Simulation summary

Calculations on Ba1 Ga2 H2 (P-3m1) with r2SCAN+rVV10 yield a heat of formation of -0.57 eV/atom.
With DFT-r2SCAN, we obtain for F1 Ge1 N1 (Pca21) an ε_elec from r2SCAN of 3.37.
Calculations on O8 Rb2 V2 Zr1 (P-3) with DFT-r2SCAN yield a mh* along the heaviest direction of 16.68 m_e, a vertical energy spacing from the valence band edge to the next band below of 0.21 eV, a closest approach in energy of the next band to the lowest conduction band in the vicinity of the CBM of 0.00 eV and a minimum VB1–VB2 splitting over states near the VBM of 0.00 eV.
Calculations on H1 Ni1 Ti1 (P4/mmm) with DFT-r2SCAN yield a site magnetic moment (max.) of 0.55 Bohr magnetons, a saturation magnetisation μ_0M_s of 0.52 T, a Fermi-level spin polarization magnitude of 8 % and an E(lowest non-FM order) − E(FM) of 16 meV per magnetic atom.
Calculations on As1 Os1 P1 (P2/m) (temperature: 300) with Boltzmann equation in r2SCAN yield an average κL at 300 K (BTE, r2SCAN) of 28.05 W/m·K.
With r2SCAN+rVV10, we obtain for Cl6 Cs2 Li1 Rh1 (P-3m1) a theoretical density of 3.75 g/cm3, an energy relative to competing phases of -32 meV atom⁻¹ and a cohesive energy (E_coh) of 3.51 eV/atom.
With r2SCAN+D4, we obtain for C4 Cu1 N3 (P-1) a calculated min. direct gap of 2.83 eV.
With DFT-r2SCAN, we obtain for YPd3Be2 (P6/mmm) a theoretical density of 7.94 g/cm3, an energy relative to competing phases of 4 meV atom⁻¹, a cohesive energy (E_coh) of 4.72 eV/atom and a density of states at the Fermi level of 0.33 per eV per atom.
Calculations on Nb3 Te1 (Pm-3n) with r2SCAN+rVV10, for the best-conducting or the mean polarisation yield an energy of the lowest-lying plasmon mode for the most conducting or the mean polarization of 20.68 eV.
Calculations on ScAlSe3 (Cmc21) with r2SCAN+rVV10 yield a static k value of 11.2.
With DFT-r2SCAN, we obtain for Bi3 Cl3 O2 S1 (P4mm) an ε_elec from r2SCAN of 8.11.
With DFT-r2SCAN, we obtain for In1 Rh2 Sn2 (P-3m1) a heat of formation of -0.46 eV/atom.
Calculations on defect chalcopyrite ZnGa2S4 (I-4) with DFT-r2SCAN yield a heat of formation of -0.89 eV/atom.
Calculations on Cl3 Na1 Sn1 (R3c) with r2SCAN, of the electrons alone, at long wavelengths yield a birefringence magnitude of 0.020 and an optical index n of 1.814.
With DFT-r2SCAN, we obtain for K2 Li2 Se4 Ti1 (P2/c) a volume per atom of 26.3 Å^3/atom.
Calculations on Ga1 O2 Rb1 (I-42d) with HSE06, on the structure from r2SCAN yield an electronic contribution to the relative permittivity at the HSE06 level of 2.93.
With DFT-PBEsol, we obtain for Pd3Cu2Zn (P-3m1) a volume per atom of 13.2 Å^3/atom.
With r2SCAN+rVV10, we obtain for monoclinic AlNbO4 (C2/m) a theoretical density of 4.35 g/cm3, an energy relative to competing phases of 6 meV atom⁻¹ and a cohesive energy (E_coh) of 6.78 eV/atom.
Calculations on Mg1 Ni1 Sn1 (F-43m) with DFT-r2SCAN yield a volume per atom of 18.6 Å^3/atom.
Calculations on cubic perovskite LiBaF3 (temperature: 300) with DFT-r2SCAN yield a maximum directional lattice thermal conductivity at 300 K from the Boltzmann transport equation with r2SCAN of 3.26 W/m·K, a worst-direction phonon thermal conductivity kph at 300 K (Boltzmann transport, r2SCAN) of 3.26 W/m·K, a max-to-min anisotropy ratio of the phonon thermal conductivity at 300 K from r²SCAN BTE calculations of 1.00, a mean κ_lat at 300 K with no phonon–isotope scattering (r2SCAN phonon BTE) of 3.27 W/m·K, an average frequency-normalised phonon broadening at 300 K at the r2SCAN level of 4.7 % and a fractional contribution of intermode tunnelling to κph at T = 300 K from the phonon Boltzmann equation in r2SCAN of 10 %.
Calculations on O4 Rb4 Th1 (C2/m) (temperature: 300) with Boltzmann equation in PET-OMat, on a structure that the potential relaxed and DFT didn't yield a MLIP-BTE ⟨κ_lat⟩ at 300 K of 1.59 W/m·K, a lattice thermal conductivity (LTC) along the highest-LTC direction, MLFF-based BTE, 300 K of 2.81 W/m·K, a MLIP-BTE phonon thermal conductivity at 300 K, minimised over all directions of 0.81 W/m·K, a lattice thermal conductivity anisotropy ratio κ_max/κ_min at 300 K (BTE, machine-learned potential) of 3.49, an orientation-averaged phonon thermal conductivity at 300 K excluding phonon-isotope scattering (BTE with MLIP force constants) of 1.59 W/m·K and a mean relative phonon linewidth at 300 K (BTE, machine-learning potential) of 4.7 %.
Calculations on Cl3 I1 (P-1) with r2SCAN+D4 yield a theoretical density of 3.15 g/cm3 and an energy relative to competing phases of -76 meV atom⁻¹. As measured, Cl3 I1 (P-1) has a density of 3.11 g/cm³ (298 K).
With DFT-r2SCAN, we obtain for Ga1 H1 Yb1 Zn1 (P4/nmm) an energy relative to competing phases of 38 meV atom⁻¹ and a density of states at the Fermi level of 0.57 per eV per atom.
With DFT (LDA), we obtain for NiCu5Al6 (P-3m1) (compare: mixture) a LDA equilibrium volume of 12.25 Å^3/atom and an energy of formation ΔEf (DFT-LDA) of -0.277 eV/atom.
Calculations on Ag1 Ba1 P1 (P63/mmc) with BEEF-vdW yield a volume per atom of 26.9 Å^3/atom. Experimentally, Ag1 Ba1 P1 (P63/mmc) has a volume of 25.76 Å³/atom (diffraction).
Calculations on Li4 P2 Sr1 (P63/mmc) with DFT-r2SCAN yield a theoretical density of 2.36 g/cm3, an energy relative to competing phases of 25 meV atom⁻¹ and a cohesive energy (E_coh) of 3.07 eV/atom.
With DFT-HSE06, we obtain for Cu1 Ge2 N3 (Cmc21) a volume per atom of 11.2 Å^3/atom.
Calculations on CsIrS2 (P63/mmc) with DFT-r2SCAN yield a volume per atom of 22.4 Å^3/atom.
With DFT-HSE06, we obtain for Ga1 In1 Li2 O4 (I-4) a heat of formation of -1.90 eV/atom.
With r2SCAN+rVV10, averaged at 300 K, we obtain for Mg5 Sb2 Si1 (R-3m) a ⟨mh*⟩ of 0.31 m_e.
Calculations on Cd1 Sn1 Te4 Tl2 (I-42m) (temperature: 300) with self-consistent phonons (a learned potential corrected by PBEsol, on DFT's structure as the potential relaxed it when warm) yield a static ω_min in the superlattice (300 K, SCPH, PBEsol-corrected MLIP) of 17 cm⁻¹, a static SCPH frequency of the lowest cell-doubling mode at 300 K with a PBEsol-corrected potential of 19 cm⁻¹, a lowest optical phonon frequency at Γ in the static limit at 300 K from SCPH with a PBEsol-corrected interatomic potential of 26 cm⁻¹, a lowest static ω_opt(Γ) if that mode is polar (SCPH, 300 K, PBEsol-corrected potential) of 26 cm⁻¹, an anharmonicity measure σ^A at 300 K (SCPH, structure relaxed with a PBEsol-corrected MLIP) of 0.31 and a V_atom (300 K, SCPH, PBEsol-corrected machine-learned force field) of 31.98 Å^3/atom. In experiments on it, the volume is 32.02 Å³/atom (175 K, diffraction).
With DFT-HSE06, we obtain for Bi2 Br2 Cd1 Se3 (C2/m) a calculated min. direct gap of 1.60 eV.